DFT results

## La2PdAuSi4 in Amm2
MACE-MPA-0 (machine-learned potential) results
formation energy: -0.59 eV/atom

## SnZnO2 in P4mm
MACE-MPA-0 (machine-learned potential) results
remark: doubtful: it includes the strain energy of another functional's geometry
formation energy: -1.24 eV/atom

## Co4Fe3NdO12 in P1
PBE+U results
formation energy: -1.66 eV/atom

## ReVS3Te in P3m1
MACE-MPA-0 (machine-learned potential) results
remark: doubtful: it includes the strain energy of another functional's geometry
formation energy: -0.39 eV/atom

## Ga2Al3P4As in R3m
LAK results
remark: doubtful: it includes the strain energy of another functional's geometry
formation energy: -0.66 eV/atom

## AlN in F-43m
DFT (PBE) results
formation energy: -1.39 eV/atom
observed: AlN (P63mc): formation enthalpy -318 kJ/mol (298 K, Kubaschewski thermochemical tables)

## NiRuTiSi2 in I-4m2
SCAN results
remark: doubtful: it includes the strain energy of another functional's geometry
formation energy: -0.62 eV/atom

## ordered Ge0.9Si0.1 in I-4m2
DFT (r2SCAN) results
formation energy: 0.01 eV/atom